DFT results

Within HSE06@PBE, Pb2LaTaO6 (lead lanthanum tantalum oxide) (space group C2/m, no. 12) is found to have a theoretical electronic band gap of 2.89 eV.
Ga4AsSb3 (space group Cm, no. 8) (at 2 GPa) was studied in r²SCAN (remark: doubtful), where its theoretical electronic band gap equals 0.20 eV. As measured, GaAs0.25Sb0.75 (alloy, F-43m) at ambient pressure has a band gap of 0.68 eV (polycrystal, 300 K, optical).
Within SCAN, rock salt lanthanum monosulfide (space group Fm-3m, no. 225) is found to have a theoretical electronic band gap of 0.00 eV. As measured, it has a band gap of 0 eV (a metal, no gap).
hexagonal lanthanum oxysulfide (-1.2% uniaxial strain along [0001]) was studied in HSE06@PBE, where its theoretical electronic band gap equals 4.46 eV.
Within GW (G₀W₀@PBE), wurtzite AlN (space group P63mc) (+1% biaxial strain in the (10-10) plane, other dimensions held) is found to have a theoretical electronic band gap of 5.44 eV. Measurements on unstrained AlN (wurtzite, P63mc) find a band gap of 6.2 eV (300 K, direct).
B2NP (space group Cm) was studied in HSE06@PBE, where its theoretical electronic band gap equals 1.64 eV.
GeTa4C4Sn (space group P3m1, no. 156) (+3.38% shear strain between [11-20] and [1-100]) was studied in rev-vdW-DF2, where its theoretical electronic band gap equals 0.00 eV.
orthorhombic lanthanum tantalate (+3.6% shear strain between [100] and [010]) was studied in r2SCAN+rVV10, where its theoretical electronic band gap equals 3.84 eV.
HfZr2SiO8 (space group C2/m, no. 12) was studied in HSE, where its theoretical electronic band gap equals 4.12 eV.
LaSb2FeO6 (space group R3, no. 146) was studied in GGA-PBE, where its theoretical electronic band gap equals 1.19 eV.
Within r²SCAN, Li7NbO6 (lithium niobium oxide) (space group R3, no. 146) (+2% biaxial strain in the (0001) plane, other dimensions held) is found to have a theoretical electronic band gap of 4.22 eV.
Within HSE06@PBE, Hf2SnSiO8 (space group Pm, no. 6) is found to have a theoretical electronic band gap of 4.66 eV.